DFT results

Within PBEsol, HgSr2O3 (#139) is found to have a min. optical phonon freq. at Γ (imag. as negative) of 63.13 1/cm.

ScLaO3 (#161) was studied in r2SCAN, where its min. optical phonon freq. at Γ (imag. as negative) equals 65.71 1/cm.

Experimentally, GaN (hexagonal, P63mc) has a density of 6.109 g/cm³ (single crystal). rock-salt GaN (Fm-3m) was studied in r2SCAN, where its length of lattice vector a equals 4.217 angstrom, its mass density equals 7.416 g/cm3, its mean nearest-neighbor separation equals 2.108 angstrom and its mean interatomic distance between nitrogen and its 6 nearest neighbouring atoms equals 2.108 angstrom.

In the lab, unstrained SiC (24-layer polytype, R3m) shows a volume of 10.37 Å³/atom (diffraction). Within PET-MAD-S 1.6 (machine-learned potential), SiC (#136) (-1% uniaxial strain parallel to [100]) is found to have a mean atomic volume of 11 Å^3/atom.

PdAu4La (#216) was studied in PET-MAD-S 1.6 (machine-learned potential) (remark: without LO-TO splitting), where its highest Γ-point phonon frequency equals 204 1/cm.

Within PBEsol, AlScN2 (#26) (-0.75% uniaxial strain parallel to [010]) is found to have a mean atomic volume of 12 Å^3/atom.

Within HISS, Sn3Ga3Au2CuZr3 (#2) is found to have a mean atomic volume of 19 Å^3/atom.

Experimentally, NaNO2 (Imm2) has a volume of 13.00 Å³/atom (30 K, diffraction). NaNO2 (#44) was studied in HSE06, where its mean atomic volume equals 13 Å^3/atom.

Within rev-vdW-DF2, CoMnZrGe (#216) (under biaxial strain of +3% in the (001) plane) (remark: without LO-TO splitting) is found to have a highest Γ-point phonon frequency of 242 1/cm.

Within WC, Al6Cu2RhPt3 (#107) (under biaxial strain of +2% in the (001) plane) is found to have a density of electronic states g(E) within roughly 0.4 eV on either side of the Fermi level of 0.360 states/eV per atom.

Within r2SCAN+D3(BJ), YHCl2 (#194) is found to have a compression modulus of 31 GPa.

Within LDA, SnKH (#40) (under biaxial strain of -2% in the (001) plane) (remark: without LO-TO splitting) is found to have a highest Γ-point phonon frequency of 1500 1/cm.